Compound & Symmetry & System & Theory & Remark & Result & expt. \\
\hline
zinc-blende gallium nitride & - & - & r2SCAN+rVV10 & - & shear modulus 112 GPa; Young's modulus 284 GPa & GaN (F-43m): Young's modulus = 293 GPa (film, Berkovich nanoindentation); GaN (P63mc): shear modulus = 120 GPa (isotropic average) \\
Sc3Cu2Ga & P-3m1 & - & r2SCAN & - & density 5.22 g/cm³; energy above competing phases 7 meV/atom; cohesive energy 4.20 eV/atom; states at Fermi level 0.68 per eV per atom & - \\
LaMn4Si2 & Cmmm & - & r2SCAN & - & energy of formation -0.4 eV/atom & - \\
AgCdAlTe$_{3}$ & Cm, monoclinic & - & HSE06 & - & calculated least direct gap 1.34 eV & - \\
ScSbTe$_{3}$ & R3m, rhombohedral & - & r2SCAN+rVV10 & - & net moment 0.0 μB/atom & - \\
LiVF$_{5}$·H$_{2}$O & C2, monoclinic & - & derived from the RPA on the spins' coupling (on r2SCAN+U's orbitals) & too small to rank the orders & lead of the best antiparallel order over parallel spins by the RPA 0.1 meV per magnetic atom & - \\
Ba6N3Br2F & C2/m & - & r2SCAN & - & shear modulus 15 GPa; Young's modulus 40 GPa & - \\
BaSrSi4O4N4 & P1 & - & HSE06 & - & calculated least direct gap 5.75 eV; density 4.04 g/cm³; energy above competing phases -4 meV/atom & - \\
LuMnGe$_{2}$ & Pbam, orthorhombic & - & r2SCAN & the magnetic order is undecided & net moment 0.8 μB/atom & - \\
In2Ti2O7 & C2/m & - & r2SCAN & - & bulk modulus 142 GPa & - \\
BaPdS$_{2}$ & Cmcm, orthorhombic & - & r2SCANh & - & calculated least direct gap 1.13 eV; calculated band gap with spin-orbit coupling 1.13 eV; density 4.95 g/cm³; energy above competing phases 0 meV/atom & - \\
monoclinic iron germanide & - & double counting: fixed, kelvin: 600 & r2SCAN+DMFT at 600 K with a fixed double counting & - & magnetic ions' share of the states at the poorer edge of the gap by DMFT, taken as 0 if there is no gap or a wide band sets it 0.00 % & - \\
Hf$_{4}$Al$_{3}$ & P6/mmm, hexagonal & - & r2SCAN & - & calculated band gap 0.0 eV & - \\
Nb$_{6}$Mo$_{5}$Ir & Immm, orthorhombic & - & r2SCAN & - & net moment 0.0 μB/atom & - \\
Ca$_{2}$AsI & R$\bar{3}$m, rhombohedral & - & r2SCAN+rVV10 & - & net moment 0.0 μB/atom & - \\
polonium dioxide (PoO$_{2}$) & Fm$\bar{3}$m, cubic & - & r2SCAN & - & shear modulus 83.3 GPa; Young's modulus 217 GPa & - \\
La$_{2}$IrO$_{6}$ & P2$_{1}$/c, monoclinic & - & r2SCAN & - & energy of formation -2.5 eV/atom & - \\
NbRhSn half-Heusler & - & - & r2SCAN & - & energy of formation -0.6 eV/atom & - \\
CaPt$_{3}$Al$_{2}$ & P6/mmm, hexagonal & - & r2SCAN & - & energy of formation -1.1 eV/atom & - \\
NaLiFe2Sn4O12 & C2 & - & HSE06 & - & net moment 0.0 μB/atom & - \\
nickel orthotitanate (Ni$_{2}$TiO$_{4}$) & Fd$\bar{3}$m, cubic & - & r2SCAN+U & - & shear modulus 75 GPa; Young's modulus 199 GPa & - \\
Ba$_{5}$OS$_{4}$ & I4, tetragonal & - & diffusion Monte Carlo on cohesion (with LDA's fixed nodes, against r2SCAN) & - & correction by diffusion Monte Carlo to the cohesive energy -0.04 eV per atom & - \\
La$_{6}$CoIn$_{2}$ & C2/m, monoclinic & - & r2SCAN & - & volume 32 Å³/atom & - \\
AgVI$_{3}$ & Pnma, orthorhombic & - & r2SCAN & the magnetic order is undecided & largest atomic moment 2.69 μB; magnetisation 0.20 T; lead of parallel spins over the best other order 0.0 meV per magnetic atom & - \\